PbZnSSe in P3m1 by DFT (LDA) -> volume per atom 27 A^3/atom
Ti3SiO8 in C2/m, -1% biaxial strain in the (001) plane by DFT-PBEsol -> volume per atom 10 A^3/atom
Ba2GeTe3 in P-3m1 by SevenNet-0 (machine-learned potential) -> volume per atom 38 A^3/atom
Cu4 Ga1 Mg1 in P6̄m2, at 10 GPa by MACE-MPA-0 (machine-learned potential) -> volume per atom 12 A^3/atom
Hf1 O4 V1 in Cmmm, +1.5% uniaxial strain along [001] by DFT-PBEsol -> volume per atom 11 A^3/atom
rock salt magnesium selenide by DFT-PBE -> volume per atom 21 A^3/atom
BiNiO₃ (bismuth nickelate) in R3c, +1.5% biaxial strain in the (11-20) plane by SevenNet-l3i5 (machine-learned potential) -> volume per atom 13 A^3/atom
Au3 Rb5 in P3m1 by DFT-PBE (remark: doubtful) -> volume per atom 58 A^3/atom
MgZnSe2 in P3m1 by SevenNet-l3i5 (machine-learned potential) -> volume per atom 25 A^3/atom
Hf4 Si8 Ta3 Zr1 in Pmm2 by PET-OMat-S (machine-learned potential) -> volume per atom 17 A^3/atom
SrHgF3 in R3c by PET-MAD-S 1.6 (machine-learned potential) -> volume per atom 19 A^3/atom
simple cubic antimony by DFT-PBE -> volume per atom 30 A^3/atom [experiment: volume = 31.55 Å³/atom (diffraction)]
Cd4SSe2Te in Pmm2 by Stillinger-Weber (force field) -> volume per atom 28 A^3/atom
chalcopyrite copper aluminum diselenide by DFT-r2SCAN -> volume per atom 22 A^3/atom [experiment: volume = 21.54 Å³/atom (diffraction)]
ScSbSeTe2 in Cm by PET-MAD-S 1.6+D3(BJ) (machine-learned potential) -> volume per atom 27 A^3/atom
Cu2 La1 Si2 in I4/mmm by DFT (LDA) -> volume per atom 16 A^3/atom